Simulation summary

LiNbOsSn [F-43m] by PET-OMAD-S (machine-learned potential) -> Hill-averaged shear modulus GH 63.29 GPa, Young's modulus E in the Hill approximation 168.6 GPa, second-order elastic constant C11 218.9 GPa, second-order elastic constant C12 141.3 GPa, second-order elastic constant C44 87.84 GPa, polycrystalline Poisson's ratio ν (Hill average) 0.332
Pd7Ag4 [C2/m] by EAM (force field) (remark: without LO-TO splitting) -> top zone-centre optical mode 197 1/cm
MgZnGa [I4mm] by PET-OMat-S (machine-learned potential) (remark: doubtful: it relaxed to a cell whose proportions differ from the given one's by over 8%) -> average volume per atom 18.5 Å3/atom
W3Pd2 [I4/mmm], +3% biaxial strain parallel to (110), zero out-of-plane strain by EAM (force field) -> strain energy per atom 36.24 meV/atom, average in-plane normal stress (+ tensile, − compressive) 10.74 GPa
ScAgCd2 [Fm-3m] by SevenNet-l3i5 (machine-learned potential) -> Hill-averaged shear modulus GH 10.88 GPa, Young's modulus E in the Hill approximation 31.00 GPa, second-order elastic constant C11 71.02 GPa, second-order elastic constant C12 67.75 GPa, second-order elastic constant C44 28.90 GPa, polycrystalline Poisson's ratio ν (Hill average) 0.425
Al2Si2O7 [P2_1/m] by PBEsol -> average volume per atom 10.3 Å3/atom
FeNi5As [P4/mmm] by PET-OMat-S (machine-learned potential) -> lowest zone-centre optic mode frequency (negative when imaginary) 141.9 1/cm
Mg3Zn3S4Te2 [P3m1] by HSE06 -> formation energy per atom -0.98 eV atom⁻¹
MnPt7 [Cmmm], (001)-plane biaxial strain: -1.5% by r²SCAN -> D(E) averaged from about 0.2 eV below to about 0.2 eV above EF 1.048 states/eV per atom, spin polarization around the Fermi energy 15.11 %, maximum spin magnetic moment on a single atom 3.904 Bohr magnetons
SnHg4SeTe4 [I4/mmm] by r²SCAN -> crystallographic density Dx 8.932 g/cm3, average distance from each atom to its closest neighbor 3.007 Å, lattice parameter a 4.251 Å, c 31.07 Å, average distance from the Hg site to its 6 nearest neighbors 3.044 Å
Ta2Mo2AgCu3 [P4mm] by LDA (remark: doubtful: it includes the strain energy of another functional's geometry) -> formation energy per atom 0.23 eV atom⁻¹
AgCu2AsTe3S [Cm] by PBEsol -> D(E) averaged from about 0.2 eV below to about 0.2 eV above EF 0.205 states/eV per atom
vanadium monoxide (VO) [F-43m] by r²SCAN (remark: not the ground state) -> net magnetic moment μ 1.21 μ_B/atom
nickel ditelluride (NiTe2) [P6_3/mmc] by HSE12s -> calculated bandgap energy 0.00 eV [observed: NiTe2 (P-3m1): band gap 0 eV (a metal, no gap)]
VSn2PtSe8 [P3m1], under uniaxial strain of +1.6% in the [0001] direction by HSE06 -> maximum spin magnetic moment on a single atom 1.527 Bohr magnetons
Ti2TaAl3 [Cmmm], -3.6% uniaxial strain along [100] by r²SCAN -> calculated bandgap energy 0.00 eV
ordered Mg0.5Hg0.5S0.75Te0.25 [R3m] by PBEsol -> average volume per atom 26.4 Å3/atom
Zn4NiMnGa2 [P4/mmm] by PBEsol (remark: not the ground state) -> average volume per atom 13.7 Å3/atom
ordered Ba0.5Ca0.5Mg2Bi2 [Cmmm] by PET-OMAD-S (machine-learned potential) -> formation energy per atom -0.55 eV atom⁻¹
Y3Sb2Te [P-3m1] by MACE-MPA-0 (machine-learned potential) -> second-order elastic constant C44 48.89 GPa, polycrystalline Poisson's ratio ν (Hill average) 0.256, isotropic aggregate VP 4.149 km/s, S-wave velocity of the polycrystalline material 2.377 km/s, θD from the mean sound velocity 253.3 K
NbGeC2 [P3m1], lattice parameters set to NbSiC2 values by WC -> calculated bandgap energy 0.00 eV
ordered Hg0.375Zn0.625S0.75Te0.25 [P3m1] by HSE06 -> average volume per atom 24.3 Å3/atom
TiAl2 [Pmmn], +1.5% biaxial strain parallel to (001), zero out-of-plane strain by PBEsol -> calculated bandgap energy 0.00 eV
RbBrF2 [R-3m], lattice parameters set to CsBrF2 values by PBEsol -> conduction-band effective mass 1.20 m_0